Ag₄Y₄Se₃STe₄ (Pm), strained +5.4% in shear between [001] and [010] | r2SCAN+D3(BJ)-ATM | calculated band gap 1.7 eV
NaAgSe (Cmme) | DD-RSH-CAM | calculated band gap 3.4 eV
AlB2-type hafnium diboride (P6/mmm), uniaxial strain ∥ [0001]: +1% | AM05 | calculated band gap 0.0 eV [experiment: unstrained HfB2 (P6/mmm): band gap 0 eV (a metal, no gap)]
PbCs₂ClI₃ (Immm) | HSE06 hybrid DFT | calculated band gap 2.6 eV
Cs-Rb-Bi compound CsRbBi₃ (Fmmm) | DFT (PBEsol) | calculated band gap 0.0 eV
ScVTa2O8 (P2) | HSE06 hybrid DFT | calculated band gap 2.9 eV
manganese aluminum germanide (Pmmn), +−+− spin arrangement | HISS | calculated band gap 0.0 eV [experiment: MnAlGe (P4/nmm): band gap 0 eV (metallic, no gap)]
TiFe2AlO6 (P4/mmm) | r2SCAN+SOC | calculated band gap 0.0 eV
Zn₃SiSe₂F₆ (P3̄m1) | HSE06+D3 | calculated band gap 4.1 eV
yttrium osmium oxide (Y₆OsO₁₂) (R3̄) | DFT (PBEsol) | calculated band gap 0.0 eV
GaIn₂P₂As (Immm), 10 GPa | WC | calculated band gap 0.0 eV
Pb4AsSbBr2 (P2/m) | vdW-DF2 | calculated band gap 0.0 eV
NpB6 (P4/mmm) | DFT-LDA | calculated band gap 0.0 eV
Ga₃InB₄Se₈ (P3m1) | HSE06+D3 | calculated band gap 0.9 eV
Bi₂Na₂O₂SSe (P4mm) | DFT-LDA | calculated band gap 0.9 eV
gadolinium niobium sulfide (GdNbS₄) (C2/c) | HSE06 hybrid DFT | calculated band gap 0.7 eV
copper indium aluminum selenide (Cu₂InAlSe₄) (Aem2) | r2SCAN0 | calculated band gap 1.6 eV
Pt-Pb compound Pt₂Pb₃ (P3̄m1), lattice parameters set to Pt₂In₃ values | HSE12s | calculated band gap 0.0 eV
YbAu3B2 (P6/mmm), on the lattice of YbRh3B2 | DFT (PBEsol) (remark: 4f levels left out) | calculated band gap 0.0 eV
copper cadmium oxide (Cu₂CdO₄) (I4₁/a) | HSE06 hybrid DFT | calculated band gap 1.7 eV
ZnCd4S4Se (P1), -0.5% uniaxial strain along [010] | sX-LDA | calculated band gap 1.7 eV
La-Co-Ga compound LaCoGa₆ (P4/mmm) | HSE06 hybrid DFT | calculated band gap 0.0 eV
TiHf₃C₃N (Amm2) | DFT-LDA | calculated band gap 0.0 eV
Ni-In-Al-Ga compound Ni₁₂In₂AlGa (I4/mmm), biaxially strained by -0.8% in the (001) plane | PBEsol+DMFT | calculated band gap 0.0 eV
HfCs₂F₄Br₂ (C2/m) | HSE06 hybrid DFT | calculated band gap 6.3 eV
silver dicyanamide (Pnma) | HSE06 hybrid DFT | calculated band gap 4.8 eV
tantalum niobium tungsten carbide (TaNb₆WC₄) (P3m1), biaxially strained by -0.5% in the (0001) plane | DFT (PBEsol) | calculated band gap 0.0 eV
VBaAsO₆ (P312) | B1WC | calculated band gap 2.8 eV
gallium indium nitride (Ga₅InN₆) (Pmm2) | DSH | calculated band gap 2.5 eV
Ir₄V₂Ti₂ScY (C222), biaxially strained by -1.5% in the (001) plane | r2SCAN+SOC | calculated band gap 0.0 eV
rubidium hafnium selenide (Rb₄HfSe₄) (I4̄2m), biaxially strained by +2.25% in the (001) plane | HSE06 hybrid DFT | calculated band gap 2.9 eV
cesium thallium gallium oxide (Cs₃Tl₂GaO₆) (C2/m), biaxially strained by +0.75% in the (010) plane | HSE06 hybrid DFT | calculated band gap 2.4 eV